Ge₅Te₆ (R3̄m, #166); r²SCAN+rVV10; bulk modulus 40 GPa
Ge₃Te₄ (R3̄m, #166); DFT-r2SCAN; bulk modulus 30 GPa
Ga₅P₃Se₃ (Pmm2, #25); r²SCAN+rVV10; bulk modulus 63 GPa
Y3AlS6 (Pnnm); DFT-r2SCAN; bulk modulus 90 GPa
CaSiO₃ (C2/c, #15); DFT-r2SCAN; bulk modulus 80 GPa; vs measured: bulk modulus = 86 GPa (single crystal, single-crystal X-ray diffraction in a diamond-anvil cell to 9.94 GPa)
Cd₂ZnSe₃ (Imm2, #44); r²SCAN+rVV10; bulk modulus 58 GPa
U₂PtC₂ (I4/mmm, #139); DFT-r2SCAN; bulk modulus 159 GPa
TaTe₃ (Cmcm, #63); r²SCAN+rVV10; bulk modulus 42 GPa
Ca4NiO6 (R-3c); DFT-r2SCAN; bulk modulus 125 GPa
Ag3AsS4 (Pmn21); r²SCAN+rVV10; bulk modulus 49 GPa
KZnScTe3 (Cmcm); DFT-r2SCAN; bulk modulus 23 GPa
Fe₂Co₃Si (P3̄m1, #164); DFT-r2SCAN; bulk modulus 213 GPa
Ho₆Cu₁₆Al₇ (Fm3̄m, #225); DFT-r2SCAN; bulk modulus 105 GPa
ScSbS3 (Pnma); DFT-r2SCAN; bulk modulus 30 GPa
Sr₃Sb₂Te₂S₄ (R3̄m, #166); r²SCAN+rVV10; bulk modulus 39 GPa
BaCoTeO₆ (P312, #149); r²SCAN+U+rVV10; bulk modulus 108 GPa
TlWSbO₆ (Ima2, #46); r²SCAN+rVV10; bulk modulus 110 GPa
Sc6CoSb2 (P-62m); r²SCAN+rVV10; bulk modulus 80 GPa
γ-CoV₂O₆; r²SCAN+U; bulk modulus 100 GPa
Nb₄WSe₁₀ (R3m, #160); r²SCAN+rVV10; bulk modulus 46 GPa
MnRhSb₆ (C2/m, #12); DFT-r2SCAN; bulk modulus 63 GPa
Ac₅Pd₂O₁₂ (C2/m, #12); DFT-r2SCAN; bulk modulus 123 GPa
Ba₃Ti₃O₈ (C2/m, #12); DFT-r2SCAN; bulk modulus 145 GPa
Pb₂SeS (R3̄m, #166); r²SCAN+rVV10; bulk modulus 57 GPa